Calculated properties

| crystal | symmetry | case | theory | V/N [Å³ per atom] | lab value |
|---|---|---|---|---|---|
| intermetallic ErCoGa₂ | Cmcm | - | r2SCAN | 16.6 | - |
| zirconium osmium germanide ZrOsGe | P-62m | - | r2SCAN | 16.6 | - |
| ordered NaMg₀.₇₅Zn₀.₂₅H₃ | P-1 | - | r2SCAN | 10.6 | - |
| intermetallic PtPb₂ | I4/mcm | - | r2SCAN+rVV10 | 23.4 | - |
| rubidium tungsten cobalt arsenide Rb₃W₂Co₄As₆ | I4/mmm | spin polarization neglected | r2SCAN | 21.3 | - |
| KB₃Cl₃ | R-3 | - | r2SCAN | 24.0 | - |
| rock-salt hafnium nitride | - | - | PBE | 11.8 | volume = 11.53 Å³/atom (diffraction) |
| scandium tungsten nitride Sc₂W₃N₆ | P6₃/mcm | - | r2SCAN | 10.8 | - |
| intermetallic Sc₂Hf | P-6m2 | - | r2SCAN | 23.3 | - |
| lanthanum lutetium sulfide LaLuS₃ | Pnma | - | r2SCAN | 24.4 | - |
| Zn2GaSe3Cl | P1 | - | LDA | 22.8 | - |
| KSiN₂H | Pca2₁ | - | r2SCAN+rVV10 | 11.8 | - |
| intermetallic RbBa₂Pt | P3m1 | - | r2SCAN+rVV10 | 54.6 | - |
| Ti₄CN₆ | Immm | - | r2SCAN | 11.3 | - |
| intermetallic NbRuBi | P4mm | - | r2SCAN+rVV10 | 20.4 | - |
| intermetallic Sr₂Pd₂Cd | Immm | - | r2SCAN | 25.4 | - |